DFT results

Calculations on gallium(III) antimonide (GaSb) (P4/mmm, No. 123) with RPBE yield a density of states within about 0.2 eV of the Fermi level of 0.478 states/eV per atom and a mean Fermi velocity of 9.973 10⁵ m/s.

Calculations on In₃LaNi (Pm3̄m, No. 221) with PBE yield a largest spin moment on one atom of 0.000 μB.

Calculations on a nanosheet of Bi₂MnTe₄ with PBEsol yield a lattice constant a of 4.251 Å, a mean distance to the nearest neighbour of 2.952 Å, a height between the outermost atoms of 10.76 Å, a shortest distance from Te to its first shell of neighbours of 2.872 Å and a longest distance from Te to its first shell of neighbours of 3.012 Å.

Calculations on Br₂NbSe₂ (C2/m, No. 12) (biaxial ε_∥ = +1.2%, (001) plane) with PBE (remark: doubtful) yield a hole mass (harmonic mean over directions) of 1.584 m_e.

With r²SCAN, we obtain for orthorhombic perovskite monostrontium ruthenate (+2.4% equibiaxial strain in (100), other strain components zero) (remark: doubtful) a density of states within about 0.4 eV of the Fermi level of 0.872 states/eV per atom.

With PBE, we obtain for InGa5N6 (R3) a mean electron mass of 0.12 electron masses.

Experiment gives AlGaO3 (alloy, R-3c) a band gap of 6.45 eV (film, XPS energy-loss onset). Calculations on AlGaO₃ (R3, No. 146) (biaxial ε_∥ = +3%, (0001) plane) with GW (G0W0@PBEsol) yield a calculated smallest direct gap of 5.531 eV.

In experiments on NbO2 (I41/a), the volume is 11.72 Å³/atom (diffraction). With PBE, we obtain for niobium(IV) oxide (NbO₂) (I4₁/amd, No. 141) a volume of 12.0 Å³ per atom.